{"formula": "monoclinic Zr4Pt4SnGeSi2", "sg": "Pm, monoclinic", "case": "-2.4% uniaxial strain parallel to [001]", "xc": "r²SCAN", "computed band gap [eV]": 1.17}
{"formula": "Sc6PtSe2", "sg": "P-62m", "xc": "r²SCAN", "energy of formation [eV per atom]": -1.09}
{"formula": "InCo5S8", "sg": "C2/m", "xc": "PBEsol", "mean distance from the Co site to its 6 nearest neighbours [Å]": 2.243}
{"formula": "SbAlCl6", "sg": "C2/m", "case": "+1% biaxial strain in the (010) plane, other dimensions held", "xc": "HSE06+D3", "mean distance to the nearest neighbour [Å]": 2.206, "shortest distance from Sb to its first shell of neighbours [Å]": 2.316, "longest distance from Sb to its first shell of neighbours [Å]": 2.316}
{"formula": "HfTa7", "sg": "P4/mmm", "xc": "MACE-MPA-0 (machine-learned potential)", "energy of formation [eV per atom]": 0.05}
{"formula": "Pt3Cu2", "sg": "R-3m", "xc": "MEAM (force field)", "lowest optical phonon at the zone centre (negative if imaginary) [cm⁻¹]": 42.04}
{"formula": "Ti4Ag3Au5", "sg": "I4mm", "xc": "PBEsol", "energy of formation [eV per atom]": -0.21}
{"formula": "ZrTe5", "sg": "Cmcm", "xc": "r2SCAN+rVV10", "density [g/cm³]": 5.947, "mean distance to the nearest neighbour [Å]": 2.883, "lattice constant a [Å]": 4.010, "lattice constant b [Å]": 14.77, "lattice constant c [Å]": 13.76, "mean distance from the Zr site to its 8 nearest neighbours [Å]": 2.976, "measured": "density 6.079 g/cm³ (298 K, pycnometry), a = 3.96, b = 14.5, c = 13.78 Å (powder X-ray diffraction, on the paper's own axes)"}
{"formula": "VMoFe2As4", "sg": "Pm", "xc": "HISS", "density of states within about 0.2 eV of the Fermi level [states/eV per atom]": 0.205, "spin polarisation near the Fermi level [%]": 25.11, "largest spin moment on one atom [μB]": 3.006}
{"formula": "tetragonal MgPdAu6 intermetallic", "sg": "I4/mmm, tetragonal", "case": "ε_biax = -2.4% in the (001) plane, all other strains zero", "xc": "LDA", "density of states within about 0.2 eV of the Fermi level [states/eV per atom]": 0.296}
{"formula": "SrNi3O4", "sg": "Cmmm", "case": "on the lattice of SrCu3O4", "xc": "WC", "density of states within about 0.2 eV of the Fermi level [states/eV per atom]": 0.703, "spin polarisation near the Fermi level [%]": -69.30, "largest spin moment on one atom [μB]": 0.989}
{"formula": "orthorhombic POI3", "sg": "Pmn2_1, orthorhombic", "case": "+1.5% uniaxial strain parallel to [001]", "xc": "HSE06+BSE", "binding energy of the lowest direct exciton [eV]": 1.686, "energy of the lowest bright exciton [eV]": 2.356}
{"formula": "K2AgYb3S6", "sg": "C2/m", "xc": "HSE06", "volume [Å³ per atom]": 24.3}
{"formula": "Rb2Na3Br5", "sg": "C2/m", "xc": "mTASK", "computed band gap [eV]": 8.52}
{"formula": "rock salt TiC", "case": "-0.5% uniaxial strain parallel to [110]", "xc": "PBEsol", "volume [Å³ per atom]": 9.9, "measured": "unstrained TiC (Fm-3m): volume 10.13 Å³/atom (diffraction)"}
{"formula": "orthorhombic barium zinc silicide (BaZn2Si)", "sg": "Pmmn, orthorhombic", "xc": "PET-OMat-S (machine-learned potential)", "volume [Å³ per atom]": 23.1}
{"formula": "orthorhombic copper cadmium mercury chloride (Cu4CdHgCl8)", "sg": "Amm2, orthorhombic", "case": "fixed Cu4CdHgBr8 cell", "xc": "PBEsol", "remark": "doubtful: the gap is so narrow that the bands may be inverted", "hole mass (harmonic mean over directions) [m_e]": 0.785}
{"formula": "orthorhombic TiSn2 intermetallic", "sg": "Fddd, orthorhombic", "xc": "r²SCAN", "elastic Debye temperature [K]": 270.3}
{"formula": "monoclinic W3Se3S2Te", "sg": "Cm, monoclinic", "case": "sheared by +4.5% between the [100] and [010] axes", "xc": "r2SCAN+D3(BJ)", "computed smallest direct gap [eV]": 1.222}
{"formula": "rhombohedral Ti3Mo2C2N3", "sg": "R3m, rhombohedral", "case": "under 5 GPa", "xc": "LDA", "density of states within about 0.2 eV of the Fermi level [states/eV per atom]": 0.492}
{"formula": "MoAl2SbO8", "sg": "Cmmm", "xc": "PET-OMat-S (machine-learned potential)", "remark": "not the ground state; without LO-TO splitting", "top optical phonon [cm⁻¹]": 768}
{"formula": "Cd2Sn2Se3Te", "sg": "P4mm", "case": "on the lattice of Pb2Sn2Se3Te", "xc": "HSE06", "computed band gap [eV]": 0.00}
{"formula": "Zr2GeC MAX phase", "sg": "P63/mmc", "xc": "PBEsol", "density of states within about 0.2 eV of the Fermi level [states/eV per atom]": 0.359, "shear modulus (Hill average) [GPa]": 93.02, "Young's modulus (Hill average) [GPa]": 232.7, "elastic constant C11 [GPa]": 265.4, "elastic constant C12 [GPa]": 87.83, "elastic constant C13 [GPa]": 107.1}
{"formula": "TiNbRu4Co2", "sg": "Pmm2", "xc": "PBEsol", "volume [Å³ per atom]": 13.1}